{"formula": "Sb2RuFeO6", "sg": "R3", "xc": "r2SCAN", "DOS within ~0.2 eV of EF [states/eV per atom]": 0.458, "electron spin polarization in an energy window around EF [%]": 67.63, "maximum local spin moment [Bohr magnetons]": 3.928}
{"formula": "cubic CsPbF3", "sg": "Pm-3m", "case": "-0.75% biaxial strain in the (001) plane", "xc": "PBEsol", "cell volume per atom [Å³ per atom]": 22, "experiment": "unstrained CsPbF3 (Pm-3m): volume = 22.12 Å³/atom (diffraction)"}
{"formula": "ordered ZnS0.5Se0.5", "sg": "P3m1", "xc": "HSE06@PBE", "calculated direct band gap [eV]": 2.504}
{"formula": "InGa3N3As", "sg": "P3m1", "xc": "PBE", "DOS within ~0.2 eV of EF [states/eV per atom]": 0.118}
{"formula": "CaCeRu2O6", "sg": "R32", "case": "at 2 GPa", "xc": "PBEsol", "DOS within ~0.2 eV of EF [states/eV per atom]": 0.613, "electron spin polarization in an energy window around EF [%]": -50.00, "maximum local spin moment [Bohr magnetons]": 0.735}
{"formula": "alpha-LiAlO2", "case": "-1% biaxial strain in the (0001) plane", "xc": "PBEsol", "min. optical phonon freq. at Γ (imag. as negative) [cm-1]": 266.0, "average high-frequency dielectric constant": 3.098}
{"formula": "CsKPdBr4", "sg": "Pmmm", "case": "+6.75% shear strain between [100] and [010]", "xc": "HSE06", "calculated direct band gap [eV]": 2.575}
{"formula": "ordered Hf0.25Ti0.75O2", "sg": "P2", "case": "+2% uniaxial strain along [001]", "xc": "MACE-MPA-0 (machine-learned potential)", "cell volume per atom [Å³ per atom]": 11}
{"formula": "Al3PAs2", "sg": "P3m1", "xc": "PBEsol", "compression modulus [GPa]": 77}
{"formula": "GeBiGaSe4", "case": "isolated sheet, on the lattice of GeBiSbSe4", "xc": "r2SCAN", "IP [eV]": 5.8}
{"formula": "ordered CdS0.25Se0.75", "sg": "P3m1", "xc": "PET-MAD-S 1.6 (machine-learned potential)", "formation energy per atom [eV/atom]": -0.8}
{"formula": "Ti4VC5", "sg": "R-3m", "xc": "PET-OMat-S (machine-learned potential)", "remark": "without LO-TO splitting", "highest phonon wavenumber at q = 0 (without LO–TO splitting) [cm-1]": 693}
{"formula": "ScInAlN3", "sg": "C2/m", "xc": "PET-OMat-S+D3(BJ) (machine-learned potential)", "formation energy per atom [eV/atom]": -1.0}
{"formula": "RuCrCoSi", "sg": "F-43m", "xc": "PBEsol", "remark": "without LO-TO splitting", "highest phonon wavenumber at q = 0 (without LO–TO splitting) [cm-1]": 306}
{"formula": "HfNI", "case": "sheet, -2% biaxial strain in its plane", "xc": "optB88-vdW", "IP [eV]": 5.0}
{"formula": "KAgCl2", "sg": "P-3m1", "xc": "PBEsol", "remark": "without LO-TO splitting", "highest phonon wavenumber at q = 0 (without LO–TO splitting) [cm-1]": 184}